Formula	Space group	Case	measured	Functional	Remark	Result
In3As2Sb	#156	-	-	MACE-MPA-0 (machine-learned potential)	-	second-order elastic constant C44 15.71 GPa; ν (Hill average) 0.327; empirically estimated Vickers hardness 2.724 GPa; longitudinal sound velocity vl (polycrystalline) 3.624 km/s; transverse acoustic velocity vT in polycrystalline form 1.837 km/s; Debye temperature ΘD from the average sound velocity 193.3 K
Sr2HgCrS4	#123	+4.5% shear strain between [001] and [100]	-	GGA-PBE	-	largest local spin magnetic moment μ_spin 3.664 μB
Zr2SnPtS8	#12	+2.4% biaxial strain in the (100) plane	-	GGA-PBE	-	calculated minimum direct band gap 0.699 eV
In3SbSeTe5	Cm	-	-	GGA-PBE	-	conduction-band effective mass 0.31 mₑ
Ba2Mn2Sb2O	#194	-1.5% uniaxial strain along [0001], other dimensions held	unstrained Ba2Mn2Sb2O (P63/mmc): band gap 0.61 eV (single crystal, transport gap)	GGA-PBE	-	calculated band gap Eg 0.00 eV
Ca2TiMnO6	#123	-	-	PW91	not the ground state	largest local spin magnetic moment μ_spin 2.556 μB
InGaSeTe	#160	-1.5% biaxial strain in the (0001) plane	-	LDA	without LO-TO splitting	highest-frequency Γ mode without LO–TO splitting 263 1/cm
GaInN2	#8	-	-	PET-MAD-S 1.6 (machine-learned potential)	-	enthalpy of formation -0.36 eV atom⁻¹
Zr3Fe4Sb2	#189	at 1.5 GPa	-	PET-OMAD-S (machine-learned potential)	-	volume 16.2 Å3/atom
BaMg2P2	#164	-	-	HSE06@PBE	-	calculated band gap Eg 1.82 eV
GeZrO3	#221	-	-	PET-OMat-S (machine-learned potential)	-	volume 14.1 Å3/atom
Ba2ZrTe4	I4/mmm	-0.8% biaxial strain in the (001) plane	-	GGA-PBEsol	-	ε⊥ (normal to the (001) plane) 0.513 %
Pt2ZnSn	F-43m	-	-	GGA-PBEsol	-	lowest Γ-point phonon frequency excluding acoustic modes (imaginary reported as negative) 92.89 1/cm
Mg6ZnSe7	R-3m	-	-	GGA-PBE	-	harmonic mean of the directional hole effective masses 0.618 mₑ
Mo2ReS3Se3	-	sheet, -1.5% biaxial strain in its plane	-	r²SCAN+rVV10	doubtful: the average over energy may be far from the value at the Fermi level itself, and can even change the other way	DOS near EF (about ±0.2 eV) 0.665 states/eV per atom
Zr3Si3N8	#6	on the lattice of Ge3Si3N8	-	revTPSS	-	calculated band gap Eg 1.95 eV
6H-CdI2	#156	-	CdI2 (α, hexagonal): density 5.67 g/cm³ (303 K)	rVV10	-	crystallographic density Dx 5.549 g cm⁻³; mean distance to the closest neighbouring atom 3.043 Å; a 4.311 Å; c-axis lattice parameter 20.42 Å; shortest Cd nearest-neighbor distance 3.042 Å
AgCuI2	P3m1	-	-	GGA-PBEsol	-	volume 29.6 Å3/atom
TaWMo2Se8	Pmm2	+1.5% biaxial strain in the (010) plane	-	GFN1-xTB (tight binding)	-	volume 19.6 Å3/atom
ScF3	#221	-	-	PW91	doubtful	conduction-band effective mass 1.61 mₑ
Cd2Re2O7	#227	-	-	GGA-PBE	-	net magnetization 0.10 μB per atom
MnCoNi2	Pmmm	-1% uniaxial strain along [001]	-	GGA-PBEsol	-	a 2.460 Å; unit cell dimension b 3.524 Å; c-axis lattice parameter 4.891 Å; crystallographic density Dx 9.058 g cm⁻³; mean distance to the closest neighbouring atom 2.422 Å; shortest Co–neighbor distance in the first coordination shell 2.446 Å
SnGeSSe	#160	-	-	GGA-PBEsol	doubtful: it relaxed to a cell whose proportions differ from the given one's by over 8%	lowest Γ-point phonon frequency excluding acoustic modes (imaginary reported as negative) 61.59 1/cm
3C-SiC	-	-2% biaxial strain in the (001) plane	unstrained SiC (3C (zinc blende), F-43m): highest zone-centre phonon 797.5 cm⁻¹ (292 K, FTIR reflectance)	non-SCC DFTB (tight binding)	without LO-TO splitting	highest-frequency Γ mode without LO–TO splitting 850 1/cm